Computed values

## Nb4O9(O2) (P1)
DFT (r2SCAN) results
heat of formation: -2.6 eV/atom

## Ti₅Si₃N (#193), (101̄0) face
DFT (r2SCAN) results
γ_surf: 2.3 J/m^2

## intermetallic TaPt₁₀Cu₄ (#87), slab: large
RPBE results
remark: +0.62 eV on another face
RPBE adsorption energy of O relative to that of OH: 0.86 eV

## MnHg8P14S (Cm)
r²SCAN+rVV10 results
magnetic moment per atom: 0.0 μ_B/atom

## kesterite CZGeS (#82)
HSE06 with spin-orbit coupling results
calculated Eg: 1.9 eV
lab value: band gap = 2.11 eV (10 K, optical transmission)

## AgCuMgSiTe₃Se (#7), carriers: holes
hybrid DFT (HSE06) results
minimum effective mass of holes over all directions at the HSE06 level: 0.28 m0
largest principal hole effective mass (HSE06): 1.07 m0
assured hole density-of-states effective mass (HSE06): 0.48 m0
valence band complexity factor Nv*K* from HSE06: 1.0
assured hole Fermi surface complexity factor (HSE06): 1.0
smallest HSE06 direct gap between the top two valence bands near the band edge: 0.08 eV

## ruthenium tantalum oxide Ru₂Ta₃O₁₀ (#136)
r²SCANh results
remark: the magnetic order is undecided
largest atomic magnetic moment: 0.52 μ_B
spontaneous magnetization: 0.07 T
magnetic energy difference ΔE = E_other − EFM (lowest-energy other order): 1 meV per magnetic atom

## NaHf₄Nb₆Sn₄C₈ (#10)
DFT (r2SCAN) results
heat of formation: -0.7 eV/atom

## Li2TiGeO5 (P4/nmm), F on O's site
the study of a defect in HSE06 (on r²SCAN+rVV10's structures) results
HSE06 donor transition level of the dopant below the conduction-band minimum: 1.56 eV
HSE06-calculated depth ΔE of the deepest defect level from the closer of Ec and Ev: 1.56 eV

## magnesium rhodium arsenide Mg₄Rh₇As₆ (#229), He interstitial defect
revTPSS results
He-induced change in net cell magnetic moment (one atom added): 0.00 μ_B

## Al₄Sb₂Te₂Se (#36)
r²SCAN+rVV10 results
density: 4.20 g/cm³
formation energy ΔEcp relative to the most competing phases: 26 meV/atom
cohesive energy per atom: 3.59 eV/atom

## Ag8Hg3Sn4TcTe8Se8 (C2)
r²SCAN+rVV10 results
heat of formation: -0.1 eV/atom

## magnesium titanium boride Mg₂TiB₄ (#166), (0001) face
DFT (r2SCAN) results
work function Φ: 4.3 eV

## Pt8Sb (P-3m1)
DFT (r2SCAN) results
density: 19.58 g/cm³
formation energy ΔEcp relative to the most competing phases: 37 meV/atom
cohesive energy per atom: 5.41 eV/atom
density of states at the Fermi level: 1.11 per eV per atom

## La4Os (I41/amd), (001) surface
DFT-LDA results
work function Φ: 2.8 eV

## MgAl2Se4 (R-3m)
r²SCAN+rVV10 results
average volume per atom: 24 Å3/atom

## barium iridium germanide BaIrGe (#129)
DFT (r2SCAN) results
remark: the magnetic order is undecided
magnetic moment per atom: 0.1 μ_B/atom

## gallium vanadium chloride GaVCl₃ (#161)
r²SCAN+rVV10 results
magnetic moment per atom: 0.0 μ_B/atom

## Ag2PbMgS4 (I-4)
DFT (r2SCAN) results
G-modulus: 13 GPa
E: 37 GPa

## Mg2CdZnS4 (Pmn21)
hybrid DFT (HSE06) results
calculated Eg: 3.5 eV

## intermetallic TaNi₂ (#139), (110) face, non-spin-polarized
DFT (PBEsol) results
γ_surf: 2.4 J/m^2

## AgIn₃TeSe₄ (#1)
r²SCAN+rVV10 results
magnetic moment per atom: 0.0 μ_B/atom

## manganese aluminum carbide Mn₃AlC (#221)
DFT (r2SCAN) results
density: 5.46 g/cm³
formation energy ΔEcp relative to the most competing phases: -8 meV/atom
cohesive energy per atom: 4.36 eV/atom
density of states at the Fermi level: 0.52 per eV per atom

## K2NiF4-type Ca2SiO4 (I4/mmm), neutral O vacancy
DFT (r2SCAN) results
change in total cell magnetization due to one vacancy: 0.00 μ_B